Computed values

crystal & symmetry & system & experiment & functional & remark & result \\
\hline
tetragonal Al$_4$PAs$_3$ & #115 & +1% biaxial strain parallel to (001) & - & HSE & - & calculated smallest direct gap 2.036 eV \\
ScAs3Se6 & R3m & - & - & r2SCAN0 & - & calculated smallest direct gap 1.830 eV \\
rhombohedral NbLi$_3$S$_3$Te & #160 & - & - & LDA+SOC & - & calculated smallest direct gap 2.226 eV \\
HfSnO4 & Cmmm & -0.5% biaxial strain in the (001) plane & - & GLLB-SC & - & calculated smallest direct gap 4.972 eV \\
tetragonal SiI$_4$ & #121 & - & - & GLLB-SC & - & calculated smallest direct gap 4.683 eV \\
orthorhombic Ca$_4$NPTe & #63 & - & - & HSE & - & calculated smallest direct gap 1.871 eV \\
monoclinic CdRbClBr$_2$ & #11 & -0.75% biaxial strain parallel to (001) & - & HSE & - & calculated smallest direct gap 4.332 eV \\
hexagonal Sr$_3$Na$_3$AsSb$_2$ & #189 & - & - & HSE & - & calculated smallest direct gap 1.607 eV \\
orthorhombic Zn$_3$HgSeTe$_3$ & #25 & applied [100]–[010] shear of +1.12% & - & HSE & - & calculated smallest direct gap 1.219 eV; strain energy per atom 0.163 meV atom⁻¹; shear stress τ 0.162 GPa \\
monoclinic SnSr$_2$O$_2$SeS & #8 & - & - & HSE & - & calculated smallest direct gap 3.104 eV \\
cubic antiperovskite Sr3GeO & Pm-3m & - & - & HISS+SOC & - & calculated smallest direct gap 0.373 eV \\
monoclinic InMgAgSe$_3$ & #8 & - & - & HSE & - & calculated smallest direct gap 1.248 eV \\
monoclinic ScAlN$_2$ & #12 & - & - & GGA-PBEsol & - & calculated smallest direct gap 1.128 eV \\
monoclinic Sc$_4$SiO$_8$ & #12 & - & - & DD-r2SCANH & - & calculated smallest direct gap 6.532 eV \\
Y2Sc2AlN5 & R3m & +1% uniaxial strain along [1-100] & - & DFT-LDA & doubtful: the gap is so narrow that the bands may be crossed or inverted & calculated smallest direct gap 0.876 eV \\
TiZrSnSe6 & R3 & - & - & HSE & - & calculated smallest direct gap 1.046 eV; hole effective mass (harmonic mean over directions) 0.492 m0 \\
rhombohedral LiYO$_2$ & #166 & - & - & HSE & - & calculated smallest direct gap 4.991 eV; optical transition energy (median) 10.84 eV \\
CsInSe2 & C2/c & - & - & GW (G₀W₀@HSE06) & - & calculated smallest direct gap 3.746 eV \\
K3AuSeS & R3c & - & - & HSE & - & calculated smallest direct gap 3.376 eV \\
In2AlGaP3As & Cm & -1% biaxial strain in the (010) plane & - & DD-r2SCANH & - & calculated smallest direct gap 2.010 eV \\
trigonal HgCd$_5$Se$_4$Te$_2$ & #156 & - & - & HSE & - & calculated smallest direct gap 0.555 eV \\
CaO & - & applied [110]–[001] shear of +1.8% & unstrained CaO (NaCl structure, Fm-3m): smallest direct gap = 6.88 eV (2 K, at X) & B3LYP & - & calculated smallest direct gap 6.027 eV; strain energy per atom 1.354 meV atom⁻¹; shear stress τ 1.437 GPa \\
orthorhombic IF & #63 & - & - & RS-DDH+SOC & - & calculated smallest direct gap 3.316 eV \\
Mg3CdTe4 & P-43m & -1% uniaxial strain along [111] & Mg3CdTe4 (alloy, F-43m): band gap = 2.8 eV (film) & OFR2 & - & calculated smallest direct gap 2.132 eV \\
tetragonal Cs$_2$SeI$_4$ & #139 & -1.2% biaxial strain parallel to (001) & - & SOGGA & - & calculated smallest direct gap 1.560 eV \\
rhombohedral KRbBr$_2$ & #166 & - & - & GW (G₀W₀@r2SCAN) & - & calculated smallest direct gap 7.168 eV \\
hexagonal Te$_2$Se & #186 & uniaxial strain ∥ [1$\bar{1}$00]: +2% & - & GW (G₀W₀@r2SCAN) & - & calculated smallest direct gap 0.768 eV \\
monoclinic NbTaO$_2$Br$_4$I$_2$ & #8 & +1.6% [001] uniaxial strain, lateral dimensions fixed & - & rVV10 & - & calculated smallest direct gap 0.917 eV \\
BeAg₂GeTe₃Se & No. 1 & constrained to the BeAg₂SnTe₃Se lattice & - & HSE & - & calculated smallest direct gap 1.184 eV \\
tetragonal Al$_2$Ca$_3$O$_6$ & #139 & 6 GPa & - & HSE & - & calculated smallest direct gap 4.421 eV \\
trigonal Ca$_2$BaP$_2$ & #164 & - & - & ωB97X & - & calculated smallest direct gap 6.707 eV \\
orthorhombic RbHS & #63 & -2% biaxial strain parallel to (001) & - & HSE & - & calculated smallest direct gap 4.190 eV \\